DFT results

## LiBi2NbSe6 (C2/m)
r2SCANh results
computed direct band gap: 1.034 eV

## orthorhombic NbCu$_{3}$Al$_{8}$ (C222, No. 21), at 12 GPa
MACE-MPA-0 (machine-learned potential) results
V/N: 14.6 Å3/atom

## Au4In4TeSe7 (Pm)
r²SCAN results
remark: doubtful: it includes the strain energy of another functional's geometry
E$_{f}$: -0.45 eV/atom

## BaPd2Si2 (P4/nmm)
r²SCAN results
remark: without LO-TO splitting
ω$_{max}$(Γ): 292 cm^-1

## orthorhombic ZnNi$_{5}$ (Cmmm, No. 65), on the lattice of MgNi5
rVV10 results
net magnetic moment μ: 0.35 μ_B/atom

## Tl6WO12 (R-3)
revPBE0 results
computed band gap E$_{g}$: 2.08 eV

## tetragonal BaAg$_{2}$SnSi (I4mm, No. 107)
PET-OMat-S (machine-learned potential) results
lowest Γ-point phonon frequency excluding acoustic modes (imaginary reported as negative): 39.13 cm^-1

## cubic calcium dihydride (Fm$\bar{3}$m, No. 225), +0.5% biaxial strain in the (001) plane
PET-MAD-S 1.6 (machine-learned potential) results
elastic strain energy: 0.165 meV/atom
average of the two in-plane principal stresses (tension taken as positive): 0.437 GPa

## rhombohedral TiMnO$_{3}$ (R3c, No. 161), -2.4% biaxial strain in the (0001) plane, other dimensions held
r²SCAN results
largest on-site spin moment: 4.367 μ_B
average of the two in-plane principal stresses (tension taken as positive): -12.39 GPa
lab value: unstrained TiMnO3 (R3c): ordered moment 3.9 μB (for Mn, at 2 K, by neutron diffraction)

## trigonal Pt$_{3}$SSe$_{2}$Te$_{3}$ (P3m1, No. 156)
BEEF-vdW results
DOS within ~0.2 eV of E$_{F}$: 0.316 states/eV per atom

## In2GaAl2N5 (I-4m2)
HSE results
computed direct band gap: 2.092 eV

## cubic NaYCo$_{4}$O$_{8}$ (F$\bar{4}$3m, No. 216), -2% biaxial strain in the (001) plane
GGA-PBEsol results
remark: doubtful
electron effective mass m*: 1.00 m_0

## cubic LuPt$_{2}$Al (Fm$\bar{3}$m, No. 225)
r2SCAN+SOC results
E$_{f}$: -1.10 eV/atom

## trigonal In$_{6}$P$_{4}$AsSb (P3m1, No. 156)
PET-MAD-S 1.6 (machine-learned potential) results
remark: without LO-TO splitting
ω$_{max}$(Γ): 327 cm^-1

## CaSnS2 (Imma)
PET-OMat-S+D3(BJ) (machine-learned potential) results
K$_{0}$: 61 GPa

## Sr4Ni3PdIn4 (Pm), +2% biaxial strain in the (010) plane
r²SCAN results
DOS within ~0.4 eV of E$_{F}$: 0.595 states/eV per atom
average of the two in-plane principal stresses (tension taken as positive): 1.227 GPa

## cubic LiRu$_{3}$C (Pm$\bar{3}$m, No. 221)
SevenNet-l3i5 (machine-learned potential) results
lowest Γ-point phonon frequency excluding acoustic modes (imaginary reported as negative): -78.02 cm^-1

## orthorhombic Ni$_{3}$Cu$_{2}$Zn$_{3}$ (Immm, No. 71), +3% biaxial strain in the (001) plane
SOGGA results
DOS within ~0.2 eV of E$_{F}$: 0.415 states/eV per atom

## C2CuN2Se2 (C2/m), at 0.5 GPa
r2SCAN+D3(BJ) results
cell parameter a: 11.97 Å
unit-cell parameter b: 3.519 Å
unit-cell parameter c: 5.775 Å
D$_{calc}$: 3.752 g cm⁻³
mean NN distance: 1.535 Å
smallest first-neighbour distance of nitrogen: 1.161 Å

## orthorhombic IrCr$_{2}$SbO$_{8}$ (Cmmm, No. 65), -0.75% uniaxial strain along [001]
GGA-PBEsol results
V/N: 10.3 Å3/atom

## orthorhombic Rh$_{2}$Sn$_{3}$Pb (Fmm2, No. 42)
GGA-PBEsol results
V/N: 19.9 Å3/atom

## double perovskite barium yttrium niobate, +2.4% biaxial strain in the (001) plane, other dimensions held
DFT-LDA results
computed direct band gap: 2.837 eV
lab value: unstrained Ba2YNbO6 (Fm-3m): band gap 3.8 eV (powder, diffuse reflectance)

## orthorhombic LaOsAl$_{4}$ (Pmma, No. 51), +2.4% biaxial strain in the (010) plane, other dimensions held
r²SCAN results
mean NN distance: 2.656 Å
smallest first-neighbour distance of osmium: 2.418 Å
longest Os bond length in the first coordination shell: 2.658 Å

## tetragonal HfNi$_{4}$S$_{4}$ (I$\bar{4}$2m, No. 121)
SevenNet-l3i5 (machine-learned potential) results
isotropic shear modulus μ (Hill approximation): 15.68 GPa
Young's modulus (Voigt–Reuss–Hill average): 44.58 GPa
C$_{11}$: 118.5 GPa
C$_{12}$: 65.94 GPa
C$_{13}$: 90.37 GPa
C$_{33}$: 144.6 GPa

## tetragonal ScPt$_{6}$Ag (P4/mmm, No. 123), +1.6% biaxial strain in the (001) plane, other dimensions held
r²SCAN results
mean NN distance: 2.829 Å
smallest first-neighbour distance of scandium: 2.822 Å
longest Sc bond length in the first coordination shell: 2.848 Å

## monoclinic Pd$_{5}$Zn (C2/m, No. 12)
HSE results
DOS within ~0.2 eV of E$_{F}$: 0.790 states/eV per atom

## triclinic C$_{6}$H$_{6}$N$_{4}$O$_{2}$ (P$\bar{1}$, No. 2), at 4 GPa
r2SCAN+D3(BJ) results
remark: doubtful: the cell isn't fully relaxed
computed direct band gap: 2.617 eV

## Nb5Pb (Cmmm)
r²SCAN results
cell parameter a: 4.678 Å
unit-cell parameter b: 13.84 Å
unit-cell parameter c: 3.498 Å
D$_{calc}$: 9.851 g cm⁻³
mean NN distance: 2.845 Å

## Mg2LaTaO6 (R-3), +3% uniaxial strain along [11-20], other dimensions held
r²SCAN results
elastic strain energy: 9.388 meV/atom
uniaxial stress (+ tensile, − compressive): 7.972 GPa

## triclinic C$_{6}$H$_{6}$N$_{2}$O$_{2}$Se (P$\bar{1}$, No. 2)
SG4 results
harmonic average of the effective mass of holes over crystal directions: 3.060 m_0

## Co2Se (Cmcm), on the lattice of Co2Te
SCAN+rVV10 results
DOS within ~0.2 eV of E$_{F}$: 0.792 states/eV per atom
spin polarization near the Fermi level: -39.19 %
largest on-site spin moment: 1.829 μ_B

## triclinic C$_{16}$H$_{24}$B$_{2}$P$_{2}$ (P$\bar{1}$, No. 2)
GLLB-SC results
remark: doubtful
harmonic average of the effective mass of holes over crystal directions: 2.708 m_0